First-principles data

When MgMnO$_2$ in R3m is calculated with PET-OMat-S (machine-learned potential), the volume is 13.3 Å³/atom.
Experiment gives unstrained LuNi4Sn (F-43m) a volume of 14.18 Å³/atom (diffraction). We ran MACE-MPA-0 (machine-learned potential) on LuNi$_4$Sn in F$\bar{4}$3m (+0.5% biaxial strain in the (001) plane) and found that its volume is 14.3 Å³/atom.
When PbFCl (P4/nmm) is measured, the volume is 20.32 Å³/atom (diffraction). We ran LDA on matlockite (PbFCl) in P4/nmm and found that its volume is 18.9 Å³/atom.
When Co$_9$Pd in Amm2 is calculated with GGA-PBE, the volume is 11.4 Å³/atom.
We ran GGA-PBE on HfTiWN$_3$ in P3m1 and found that its volume is 10.4 Å³/atom.
When PtPdCo2Si4 in Pm is calculated with GGA-PBE, the volume is 13.4 Å³/atom.
When Cd$_2$HgSe$_3$ in I$\bar{4}$m2 is calculated with revPBE, the volume is 31.1 Å³/atom.
We ran PET-OMAD-S+D3(BJ) (machine-learned potential) on MoSSe in P$\bar{6}$m2 (P-6m2 order with 5% unlike pairs) and found that its volume is 17.5 Å³/atom.
When Al2O3 (C2/m) is measured, the volume is 9.37 Å³/atom (diffraction). When theta-aluminium oxide is calculated with PET-OMAD-S+D3(BJ) (machine-learned potential), the volume is 9.3 Å³/atom.
Experimentally, Cs2LiYCl6 (Fm-3m) at ambient pressure has a volume of 28.82 Å³/atom (diffraction). When Cs2LiYCl6 in Fm-3m (at 4 GPa) is calculated with SevenNet-l3i5 (machine-learned potential), the volume is 26.1 Å³/atom.
When Hg$_2$SSe in P3m1 is calculated with PW91, the volume is 28.8 Å³/atom.
We ran GGA-PBEsol on TiIrSi$_2$ in P2$_1$/m (+2% biaxial strain in the (001) plane) and found that its volume is 14.2 Å³/atom.
We ran GGA-PBE on InGaAlAs3 in P3m1 and found that its volume is 25.6 Å³/atom.
Experiment gives Ag3AsS3 (R3c) a volume of 20.98 Å³/atom (diffraction). When proustite silver thioarsenite is calculated with GGA-PBEsol, the volume is 20.5 Å³/atom.
We ran r²SCAN on Ga$_3$AlAs$_3$P in Amm2 and found that its volume is 22.1 Å³/atom.
In the lab, Pt (Fm-3m) shows a volume of 15.09 Å³/atom (diffraction). When face-centered cubic platinum is calculated with optB88-vdW, the volume is 15.8 Å³/atom.
When Zn$_3$O$_4$ in Fd$\bar{3}$m is calculated with RPBE, the volume is 11.6 Å³/atom.
When TiSiC$_2$ in P3m1 (+0.5% uniaxial strain along [0001]) is calculated with GGA-PBEsol, the volume is 11.5 Å³/atom.
We ran LDA on sulvanite copper tantalum sulfide and found that its volume is 19.3 Å³/atom.
When ZrSnSSe$_3$ in P3m1 (+2% biaxial strain in the (0001) plane) is calculated with CHGNet 0.3.0+D3(BJ) (machine-learned potential), the volume is 24.2 Å³/atom.
We ran GGA-PBEsol on Ti$_2$MnSn in Fm$\bar{3}$m (remark: doubtful) and found that its volume is 15.5 Å³/atom.
When InGaSeTe in Ima2 (+1% biaxial strain in the (001) plane) is calculated with MACE-MPA-0 (machine-learned potential), the volume is 29.9 Å³/atom.
We ran LDA on Cu2TlGaS4 in I-4 and found that its volume is 19.5 Å³/atom.
When cobalt aluminide in Cm (-2% biaxial strain in the (010) plane) is calculated with SevenNet-0 (machine-learned potential) (remark: doubtful: it relaxed to a cell whose proportions differ from the given one's by over 8%), the volume is 12.0 Å³/atom.